DFT results

In the lab, Ag2O (Pn-3m) shows a volume of 17.50 Å³/atom (diffraction).
Task: estimate the WC result for cuprite-type Ag₂O.
Answer: atomic volume 17 Å3/atom

Experiment gives PbHfS3 (Pnma) a volume of 23.40 Å³/atom (diffraction).
Q: What does SCAN give for the lead hafnium sulfide PbHfS₃ (space group Pm-3m)?
A: The atomic volume is 24 Å3/atom.

Q: What does BLYP give for ordered ZrGe₀.₅Si₀.₅S (space group P-4m2)?
A: The atomic volume is 19 Å3/atom.

Q: What does GFN1-xTB (tight binding) give for ordered TiS₀.₅Se₁.₅ (space group P3m1) (remark: doubtful: it relaxed to a cell whose proportions differ from the given one's by over 8%)?
A: The atomic volume is 19 Å3/atom.

Q: What does PET-MAD-S 1.6 (machine-learned potential) give for Cd₆Se₅Te (space group Cm) (+0.8% (100) biaxial strain)?
A: The atomic volume is 30 Å3/atom.

In experiments on GaSe (P63/mmc), the volume is 24.13 Å³/atom (diffraction).
Q: What does r2SCAN+D3(BJ) give for the gallium selenide GaSe (space group Fm-3m)?
A: The atomic volume is 20 Å3/atom.

When MgTe (P63mc) is measured, the volume is 33.00 Å³/atom (diffraction).
Q: What does PET-OMAD-S (machine-learned potential) give for MgTe (space group P63/mmc)?
A: The atomic volume is 31 Å3/atom.

Task: estimate the PBEsol result for ordered Sr₀.₅Ca₀.₅RuO₃ (space group Amm2) (-1% strain applied along the [010] axis).
Answer: atomic volume 11 Å3/atom

Q: What does PBE give for ordered Ge₀.₉Si₀.₁ (space group R3m) (-1.5% (10-10) biaxial strain)?
A: The atomic volume is 23 Å3/atom.

Task: estimate the LDA result for PbSnSeTe (space group P4/mmm) (-1% strain applied along the [110] axis).
Answer: atomic volume 29 Å3/atom

Q: What does PET-OMAD-S (machine-learned potential) give for Sc4AlN5 (space group C2/m) (+3% biaxial strain in the (010) plane)?
A: The atomic volume is 11 Å3/atom.

In experiments on unstrained TiN (Fm-3m), the volume is 9.49 Å³/atom (diffraction).
Q: What does GFN1-xTB (tight binding) give for the titanium nitride TiN (-0.5% strain applied along the [110] axis)?
A: The atomic volume is 9 Å3/atom.